Computed values

1. rhombohedral Zr2IrRu3 (R-3m), (0001) plane strained biaxially by -0.75%: rMS-RPBEl V/N 16 Å^3/atom
2. orthorhombic ZrNbZn6 (Amm2): r2SCAN meta-GGA V/N 16 Å^3/atom
3. 1T-PtS2 (P-3m1): BEEF-vdW (remark: doubtful: it relaxed to a cell whose proportions differ from the given one's by over 8%) V/N 22 Å^3/atom; vs observed: volume 18.26 Å³/atom (diffraction)
4. Mg2CdZn4O7 (R3m), -1.5% uniaxial strain along [0001]: MACE-MPA-0 (machine-learned potential) V/N 13 Å^3/atom
5. orthorhombic GaInPAs (Pmm2), 1 GPa: HSE06 hybrid DFT V/N 24 Å^3/atom
6. rhombohedral In3Al5P6As2 (R3m): GFN1-xTB (tight binding) V/N 23 Å^3/atom
7. TiV3C3 (R3m), +1.5% biaxial strain in the (0001) plane: GFN1-xTB (tight binding) V/N 10 Å^3/atom
8. Ti5Pd (P4/mmm): DFT (PBEsol) V/N 16 Å^3/atom
9. tetragonal Ni4CuAl3 (P4/mmm): DFT (PBEsol) V/N 12 Å^3/atom
10. SrPdCl6 (R-3): SevenNet-l3i5 (machine-learned potential) V/N 26 Å^3/atom
11. rhombohedral BC2V6 (R-3), (0001) plane strained biaxially by +1%: DFT (PBEsol) V/N 11 Å^3/atom
12. Cd2Mg8Se3STe6 (Pm): r2SCAN meta-GGA V/N 30 Å^3/atom
13. ZrPt2Se6 (C2/m), +1.2% biaxial strain in the (001) plane: r²SCAN+D3(BJ) V/N 23 Å^3/atom
14. tetragonal W2MoSi2 (P4/mbm): DFT (PBEsol) V/N 14 Å^3/atom
15. orthorhombic Ti2PtAl3 (Cmmm): DFT (PBEsol) V/N 15 Å^3/atom
16. tetragonal Nb2Rh2InSb (I-42d): DFT (PBEsol) V/N 19 Å^3/atom